Task: estimate the HSE06+D3(BJ) result for ordered GeS₀.₅Te₁.₅ [Cm, no. 8] ((001) in-plane biaxial strain of +1.6%) (remark: doubtful: a label or description may not fit the structure that was computed).
Answer: calculated minimum direct band gap 0.789 eV, total energy per atom referenced to zero strain 2.736 meV/atom and average in-plane normal stress (+ tensile, − compressive) 0.872 GPa

Task: estimate the r2SCAN result for ordered Sn₀.₅Ge₁.₅SiN₄ [R3̄m, no. 166].
Answer: lowest zone-centre optic mode frequency (negative when imaginary) 122.9 cm^-1, lattice thermal conductivity at 300 K, averaged over x, y and z 30.42 W/(m·K), in-plane (⊥ c) lattice thermal conductivity at 300 K 30.03 W/(m·K), κ_ph ∥ c at 300 K 31.22 W/(m·K) and mean κ_lat of the monoisotopic crystal at T = 300 K 31.82 W/(m·K)

Task: estimate the DD-r2SCANH result for Sn₂PtS₃Se₃ [Cm, no. 8] ((001) in-plane biaxial strain of +2%).
Answer: calculated minimum direct band gap 1.790 eV

Q: What does vdW-DF2 give for PdSnS4 [C2/m]?
A: The E_form is -0.4 eV/atom.

Task: estimate the HSE06 result for YSc₂AlN₄ [R3̄m, no. 166].
Answer: calculated minimum direct band gap 2.353 eV

Task: estimate the TM result for silicon disulfide (SiS₂) [Pnnm, no. 58].
Answer: volume per atom 17 Å³/atom
In experiments on SiS2 (I-42d), the volume is 21.34 Å³/atom (diffraction).

Q: What does HISS give for CaAl2PtPb [Fmm2]?
A: The calculated band-gap energy is 0.0 eV.

Task: estimate the rSCAN result for Pb₂CdSe₂Te [P3̄m1, no. 164].
Answer: volume per atom 29 Å³/atom

Task: estimate the r2SCAN result for TaMo [Cmme, no. 67].
Answer: λ_ep 0.392 and mean free path l_e of conduction electrons at 300 K 10.20 nm

Task: estimate the MACE-MPA-0 (machine-learned potential) result for cadmium metatantalate (CdTa₂O₆) [Imm2, no. 44].
Answer: lowest zone-centre optic mode frequency (negative when imaginary) 64.06 cm^-1

Q: What does LDA give for 1T-hafnium disulfide [P3̄m1, no. 164] ((0001) in-plane biaxial strain of -0.75%)?
A: The total energy per atom referenced to zero strain is 1.517 meV/atom and the average in-plane normal stress (+ tensile, − compressive) is -1.366 GPa.

Task: estimate the PBEsol result for CaGeTe₂ [R3̄m, no. 166] (pressurized to 1 GPa).
Answer: static k value 37